Simulation summary

Crystal  Space group  Method  Remark  Result  measured
Ta3N5  Cmcm  PET-OMat-S (machine-learned potential)  -  atomic volume 13.0 Å³ per atom  volume 12.82 Å³/atom (diffraction)
lanthanum cadmium copper silicide La2CdCuSi2  P-6m2  PET-OMat-S (machine-learned potential)  without LO-TO splitting  highest phonon wavenumber at q = 0 (without LO–TO splitting) 319 cm⁻¹  -